First-principles data

Q: What does revPBE give for PrRu4P12 in Im-3?
A: The lattice parameter along the a axis is 8.134 angstrom.
Experiment gives it a = 8.042 Å (filled skutterudite).

Task: estimate the r2SCAN+D4 result for Sr2YbNbO6 in P21/c.
Answer: lattice parameter along the a axis 5.776 angstrom, cell parameter along the b axis 5.822 angstrom, c-axis length 9.992 angstrom and angle between the a and c axes 125.10 degrees
As measured, Sr2YbNbO6 (P21/c) has a = 5.79, b = 5.817 Å (295 K, neutron powder diffraction, on the paper's own axes).

Task: estimate the PBE+D3 result for langbeinite-type dithallium dicadmium sulfate (remark: D3 may have made this false).
Answer: lattice parameter along the a axis 10.543 angstrom
Experiment gives it a = 10.385 Å (langbeinite).

Task: estimate the vdW-DF2 result for pyrite-type zinc disulfide.
Answer: lattice parameter along the a axis 6.190 angstrom
As measured, it has a = 5.954 Å (pyrite, synthesized under high pressure).